| formula | symmetry | system | functional | volume [Å³/atom] | expt. |
|---|---|---|---|---|---|
| tetragonal iron(II) oxide (FeO) | P4<sub>2</sub>/mmc | - | HSE | 12 | FeO (R-3m): volume = 10.05 Å³/atom (10 K, diffraction) |
| cubic Ag2O | Pn-3m | - | r2SCAN+rVV10 | 18 | volume = 17.50 Å³/atom (diffraction) |
| Ba2AgC | P-1 | - | r²SCAN | 36 | - |
| orthorhombic Ir<sub>2</sub>FeMn<sub>3</sub> | Amm2 | - | r²SCAN | 14 | - |
| orthorhombic BiAgSr | Pnma | - | r2SCAN+rVV10 | 29 | BiAgSr (P63/mmc): volume = 29.10 Å³/atom (diffraction) |
| orthorhombic AuMg<sub>3</sub> | Pmmn | - | r²SCAN | 19 | AuMg3 (P-3c1): volume = 19.96 Å³/atom (diffraction) |
| B2 FeCo | Pm-3m | - | r²SCAN | 11 | volume = 11.66 Å³/atom (diffraction) |
| triclinic RhV<sub>6</sub>Hf | P1 | - | r²SCAN | 14 | - |
| tetragonal InCuAsO<sub>5</sub> | P4<sub>2</sub>/m | - | r2SCAN+rVV10 | 11 | - |
| hexagonal magnesium fluoride (MgF<sub>2</sub>) | P-6m2 | - | r²SCAN | 13 | MgF2 (P42/mnm): volume = 10.73 Å³/atom (diffraction) |
| monoclinic TiGaSbO<sub>6</sub> | P2<sub>1</sub>/c | - | r2SCAN+rVV10 | 10 | - |
| triclinic ScCuO | P-1 | - | r²SCAN | 13 | - |
| orthorhombic ZnSr<sub>5</sub>P<sub>4</sub> | Pnma | ISPIN = 1 | r²SCAN | 27 | - |
| trigonal InAuMgSe<sub>2</sub> | P-3m1 | - | r2SCAN+rVV10 | 23 | - |
| trigonal Ni<sub>16</sub>O<sub>31</sub>F | P3m1 | - | r²SCAN | 10 | - |
| monoclinic NbTi<sub>2</sub>NiN<sub>5</sub> | C2/m | - | r²SCAN | 10 | - |